Calculated properties

Compound & Symmetry & System & Method & Calculated smallest direct gap [eV] & expt. \\
\hline
SrZrN$_{2}$ & P4/nmm & - & MGGAC & 1.903 & - \\
AlBN$_{2}$ & Pm & P = 5 GPa & HSE03 & 4.366 & - \\
MgZn$_{3}$Te$_{4}$ & R3m & - & hybrid DFT (HSE06) & 2.228 & MgZn3Te4 (alloy, F-43m): band gap = 2.4 eV (UV-vis-NIR transmittance) \\
Ba$_{4}$N$_{2}$ClI & R$\bar{3}$m & - & hybrid DFT (HSE06) & 1.979 & - \\
TiSnPtSe6 & Cm & - & DD-RSH-CAM & 1.147 & - \\
half-Heusler TaIrGe & - & lattice parameters set to TaIrSi values & DFT (r2SCAN) & 1.981 & - \\
Cd$_{6}$TiO$_{8}$ & Fm$\bar{3}$m & - & PBEsol+U & 0.216 & - \\
Mg$_{3}$N$_{2}$ & P6$_{3}$/mmc & - & revPBE0 & 3.228 & Mg3N2 (Ia-3): band gap = 2.8 eV \\
SiC & Imm2 & - & B3LYP & 3.177 & SiC (3C, F-43m): smallest direct gap = 6.0 eV (298 K) \\
Ge$_{3}$SnO$_{8}$ & Pmmm & - & hybrid DFT (HSE06) & 3.129 & - \\
CdZn$_{3}$Se$_{4}$ & P$\bar{4}$m2 & - & hybrid DFT (HSE06) & 2.008 & CdZn3Se4 (alloy, F-43m): band gap = 2.46 eV (film, 15 K, photoluminescence) \\
K$_{2}$Cd$_{2}$F$_{4}$BrCl & I4mm & - & r2SCAN+D4 & 3.737 & - \\
K$_{2}$Ba$_{2}$BiSb & P$\bar{4}$m2 & - & hybrid DFT (HSE06) & 1.469 & - \\
2H-MoTe$_{2}$ & - & -1.5% uniaxial strain parallel to [1$\bar{1}$00] & hybrid DFT (HSE06) & 1.460 & unstrained MoTe2 (P63/mmc): smallest direct gap = 1.03 eV (room-temperature photoluminescence) \\
BSe & P-3m1 & - & HSE06+D3(BJ) & 3.998 & - \\
Ti$_{2}$SiO$_{6}$ & P$\bar{3}$1m & - & hybrid DFT (HSE06) & 3.723 & - \\